B1WC predicts that 4H-zinc sulfide (uniaxially strained by +2.4% along [11-20], zero transverse strain) has a calculated minimum vertical band gap of 3.104 eV. As measured, unstrained ZnS (4H, P63mc) has a band gap of 3.85 eV.

PBEsol predicts that MgHgZn2Se4 (P-4m2) (-3% isotropic strain within the (001) plane) (remark: without LO-TO splitting) has a highest phonon wavenumber at q = 0 (without LO–TO splitting) of 331 cm-1.

HSE06 gives strontium hafnate (Cmcm) a calculated minimum vertical band gap of 5.611 eV. In experiments on SrHfO3 (Pnma), the band gap is 6.1 eV (film, spectroscopic ellipsometry).

PBEsol predicts that SnGeSTe (Pm) (-0.5% isotropic strain within the (100) plane) has a wavenumber of the lowest-lying optical phonon at the Brillouin zone centre (negative if imaginary) of 52.95 cm-1.

LDA predicts that Rb2SrMgBi2 (P-4m2) has a volume per atom of 38.5 Å³ per atom.

PBEsol gives Ca4Cu4As2BiSb (Imm2) a volume per atom of 21.3 Å³ per atom.

PET-OMAD-S (machine-learned potential) predicts that CdHg2S2Se (R3m) has a Hill-averaged shear modulus GH of 13.65 GPa, a Young's modulus (Voigt–Reuss–Hill average) of 37.83 GPa, an elastic stiffness coefficient c11 of 76.48 GPa, an elastic stiffness coefficient c12 of 48.98 GPa, an elastic stiffness coefficient c13 of 40.25 GPa and an elastic stiffness coefficient c33 of 84.97 GPa.

HSE06 gives SnSi5 (Imm2) ([001] axis strained uniaxially by -3%) a calculated band gap of 0.67 eV.

HSE06 gives anti-CdI2-type tantalum hemicarbide (+0.8% isotropic strain within the (11-20) plane) a volume per atom of 13.9 Å³ per atom. As measured, unstrained Ta2C (P-3m1) has a volume of 13.77 Å³/atom (293 K, diffraction).

HSE06 gives Cs2SrCaCl6 (Fm-3m) a wavenumber of the lowest-lying optical phonon at the Brillouin zone centre (negative if imaginary) of -37.56 cm-1.

HSE06 predicts that CuTiP2 (P4/nmm) (on the lattice of CuZrP2) (remark: doubtful: the average over energy may be far from the value at the Fermi level itself, and can even change the other way) has an average DOS within approximately ±0.2 eV of the Fermi level of 0.296 states/eV per atom.

SevenNet-0 (machine-learned potential) predicts that strontium carbonate (C2/m) has a volume per atom of 14.0 Å³ per atom. When SrCO3 (Pnma) is measured, the volume is 12.76 Å³/atom (diffraction).